[r2SCANh] Mg2Ga2C5N10 (P-1, triclinic): static k value = 10.9
[r2SCAN+rVV10] Bi2Tl (Cmmm, orthorhombic), nonmagnetic calculation: ΔH_f = 0.00 eV per atom
[DD-r2SCANH] Al18Fe8Si5 (R-3, rhombohedral): calculated bandgap = 0.33 eV
[phonons alone in PBEsol, with the spins held in order, at 300 K] Co3Ni12Ga (Im-3m): intrinsic (phonon-limited) resistivity ρ at 300 K = 3.55 micro-ohm cm, electron mean free path due to electron-phonon scattering at 300 K = 41.5 nm
[r2SCAN] AlNbZr2 (Cmcm, orthorhombic), (1 1 0) face: specific surface energy = 1.79 J/m^2
[HSE06] Ti(NH3)2(CH4)F4·H2O (P1, triclinic): calculated minimum direct energy gap = 5.65 eV
[r2SCAN] RbSbF4 (Ama2): bulk modulus B_0 = 19 GPa
[r2SCAN] Be2VN3 (Cc): mass density = 3.57 g/cm^3, cohesive energy of the solid = 5.52 eV per atom
[r2SCAN+rVV10] MoO3·H2O (P1, triclinic): bulk modulus B_0 = 43 GPa
[r2SCAN] Sm3Si6N11 (P4bm, tetragonal): modulus of elasticity in shear = 107 GPa, modulus of elasticity = 262 GPa
[r2SCAN] La2SiO5 (P21/c, monoclinic), (1 0 -1) face: specific surface energy = 0.77 J/m^2
[r2SCAN, for the best-conducting or the mean polarisation] Bi3PbBa4O12 (R-3, rhombohedral): lowest plasmon energy (best-conducting or mean polarization) = 1.68 eV
[r2SCAN+D4, with independent particles] Nb2Ta2C3S2 (P-3m1, trigonal), gap: HSE06: absorber thickness for OD = 3 at λ = 193 nm = 43 nm, thin-film refractive index (n) at λ = 193 nm = 2.13, film extinction coefficient at 193 nm = 2.43
[r2SCAN] WAl6O12 (R-3, rhombohedral), (0001) face: ionisation energy = 7.14 eV
[r2SCAN] pyrite-type MgSe2: maximum IR mode intensity = 390 km/mol per formula unit, volume-normalised total infrared band strength = 11.94 km/mol per Å³, strongest IR peak intensity normalized to the sum of all IR intensities = 48 %, highest Γ-point phonon frequency without LO–TO splitting = 273 1/cm
[r2SCAN] Ca2MgC3O9 (C2, monoclinic), (3 0 -1) face: ionisation energy = 6.36 eV
[HSE06] PbC2NH8I2Br (P1, triclinic): calculated minimum direct energy gap = 2.59 eV
[r2SCAN] Y4ZrRuRhN (Cc): r2SCAN square-wire resistivity ρ (w = 8 nm, T = 300 K, any SOC correction included) = 160.2 micro-ohm cm, τ_Drude (300 K, r2SCAN, SOC-corrected where applicable) = 8.3 fs, ρ_ph(77 K) from Ziman's formula (r2SCAN, with any SOC correction) = 30.63 micro-ohm cm, bare plasma frequency from the r2SCAN functional, after any correction for spin-orbit effects = 1.85 eV, d ln ρ_e-ph/dT at T = 300 K (r2SCAN, SOC-corrected where applicable) = 0.357 % per K, r2SCAN electrical resistivity anisotropy ratio (max/min, including any SOC correction) = 2.37
[r2SCAN] Lu7SbSe7 (F-43m, cubic): modulus of elasticity in shear = 46 GPa, modulus of elasticity = 115 GPa
[HSE06+D3] PtNiS2Br2 (P-3m1, trigonal), temperature: 300 (remark: without scattering by spins): HSE06 BTE lattice thermal conductivity κ_L in the best-conducting direction at 300 K = 44.46 W/(m·K), mean phonon thermal conductivity κ_ph at 300 K for isotopically pure material (Boltzmann transport, HSE06) = 30.66 W/(m·K), lattice contribution to the a-axis thermal conductivity at 300 K (HSE06 + BTE) = 44.46 W/(m·K), b-axis lattice thermal conductivity at 300 K (HSE06, phonon BTE) = 44.46 W/(m·K), lattice part of the thermal conductivity parallel to c at 300 K (Boltzmann transport theory, HSE06 hybrid DFT) = 0.63 W/(m·K)
[r2SCAN+rVV10] SnCd5Li6Sb4 (P1, triclinic), (0 1 -1) face: specific surface energy = 0.52 J/m^2
[r2SCAN] RhOs3SrB4 (P-1, triclinic), (1 1 0) face: work function Φ = 2.69 eV
[r2SCAN+DMFT at 600 K with a fixed double counting, paramagnetic, with an assumed rate for phonons] CaFe2As2 (P-3m1), double counting: fixed, bands: r2scan, kelvin: 600: DMFT resistivity at 600 K = 369 micro-ohm cm, thermopower at 600 K from DMFT = -16 uV/K
[r2SCAN] SrIr2O7 (Imma): bulk modulus B_0 = 113 GPa
[r2SCAN] Fe4AlGe (C2/m): modulus of elasticity in shear = 71 GPa, modulus of elasticity = 184 GPa
[r2SCAN] SrPd4Cu5Zn4 (I4/mcm): ΔH_f = -0.35 eV per atom
[r2SCAN] Tm2O3 (C2/m): largest eigenvalue of κ_lat (r2SCAN, phonon BTE, T = 300 K) = 5.93 W/(m·K)
[PBEsol] V2WC3 (P63/mmc): magnetic moment = 0.00 μB per atom
[r2SCAN+U] Mg3V2O9H2 (P-3m1, trigonal): cell volume per atom = 13.5 Å^3/atom
[strained cells' stresses (r2SCAN+rVV10)] GeSiTe3 (P-3), temperature: 600, bands: hse06, carriers: electrons, doping: 19: longitudinal elastic modulus (AMSET input) = 29 GPa
[r2SCAN+rVV10] Ge2SeS (P21): calculated bandgap = 0.00 eV [lab value: Ge2SeS (alloy, Pnma): band gap = 1.38 eV (polarised absorption and photoreflectance)]
[r2SCAN+rVV10] rock-salt SrTe (Fm-3m), (100) surface: ionisation energy = 4.73 eV